[r2SCAN + spin-orbit coupling] ScMgCuSe3 in Cmcm: SOC-corrected r2SCAN band gap = 0.87 eV
[r2SCAN + spin-orbit coupling] SnCeRb2S4 in P2/m: SOC-corrected r2SCAN band gap = 0.14 eV
[r2SCAN + spin-orbit coupling] Bi4La2O9 in C2: SOC-corrected r2SCAN band gap = 1.91 eV
[r2SCAN + spin-orbit coupling] Ba6AsP2Cl3 in C2/m: SOC-corrected r2SCAN band gap = 1.33 eV
[r2SCAN + spin-orbit coupling] TiLiNaS3 in P21/m: SOC-corrected r2SCAN band gap = 1.04 eV
[r2SCAN + spin-orbit coupling] LaMoN3 in Ama2: SOC-corrected r2SCAN band gap = 1.15 eV
[r2SCAN + spin-orbit coupling] C12H8Br2N2O2 in P21/c: SOC-corrected r2SCAN band gap = 2.17 eV
[r2SCAN + spin-orbit coupling] YKS2 in R-3m: SOC-corrected r2SCAN band gap = 2.67 eV [observed: YKS2 (R-3m): band gap 4.01 eV (doped, band edge in photoluminescence excitation)]
[r2SCAN + spin-orbit coupling] NiLa2SiI2 in P3m1: SOC-corrected r2SCAN band gap = 0.28 eV
[r2SCAN + spin-orbit coupling] TiPdSr2O6 in P21/c: SOC-corrected r2SCAN band gap = 1.07 eV
[r2SCAN + spin-orbit coupling] Fr2TiS3 in Cmcm: SOC-corrected r2SCAN band gap = 1.58 eV
[r2SCAN + spin-orbit coupling] K5PtAuO2 in P4/mmm: SOC-corrected r2SCAN band gap = 0.00 eV
[r2SCAN + spin-orbit coupling] KTaAs2O8 in C2/m: SOC-corrected r2SCAN band gap = 3.43 eV
[r2SCAN + spin-orbit coupling] Hf15SiO32 in P1: SOC-corrected r2SCAN band gap = 4.87 eV
[r2SCAN + spin-orbit coupling] C6H8CdN10O4 in C2/c: SOC-corrected r2SCAN band gap = 4.61 eV
[r2SCAN + spin-orbit coupling] Ba4Sb2SiSe11 in Cmc21: SOC-corrected r2SCAN band gap = 1.23 eV [observed: band gap 1.43 eV (orthorhombic)]
[r2SCAN + spin-orbit coupling] SnRb2Cl4F2 in C2/m: SOC-corrected r2SCAN band gap = 3.95 eV
[r2SCAN + spin-orbit coupling] Ba2MgSnS5 in Cmc21: SOC-corrected r2SCAN band gap = 0.66 eV
[r2SCAN + spin-orbit coupling] C3H6BiN9O in P21/c: SOC-corrected r2SCAN band gap = 2.47 eV
[r2SCAN + spin-orbit coupling] CsKCaH4 in I4mm: SOC-corrected r2SCAN band gap = 3.56 eV
[r2SCAN + spin-orbit coupling] Ga10PtSr3O20 in C2/m: SOC-corrected r2SCAN band gap = 2.50 eV
[r2SCAN + spin-orbit coupling] C12H12NaO12Y in C2221: SOC-corrected r2SCAN band gap = 3.07 eV
[r2SCAN + spin-orbit coupling] Ag2TlCsBr4 in I222: SOC-corrected r2SCAN band gap = 2.33 eV
[r2SCAN + spin-orbit coupling] C11H11N3S2 in P-1: SOC-corrected r2SCAN band gap = 2.97 eV
[r2SCAN + spin-orbit coupling] C4H16I4N2O2Pb in P21/c: SOC-corrected r2SCAN band gap = 1.41 eV
[r2SCAN + spin-orbit coupling] MgZn2As2O8 in P21/c: SOC-corrected r2SCAN band gap = 3.57 eV
[r2SCAN + spin-orbit coupling] TlKSiTe2S in C2/m: SOC-corrected r2SCAN band gap = 1.66 eV
[r2SCAN + spin-orbit coupling] SnHgCu2Se2S2 in Fmm2: SOC-corrected r2SCAN band gap = 0.00 eV
[r2SCAN + spin-orbit coupling] C8H12N2O6 in P21/c: SOC-corrected r2SCAN band gap = 3.82 eV
[r2SCAN + spin-orbit coupling] Rb2TiF6 in P63mc: SOC-corrected r2SCAN band gap = 5.58 eV
[r2SCAN + spin-orbit coupling] SnBeK2Se4 in I-4: SOC-corrected r2SCAN band gap = 2.17 eV
[r2SCAN + spin-orbit coupling] PbVOF5 in Pbcm: SOC-corrected r2SCAN band gap = 2.34 eV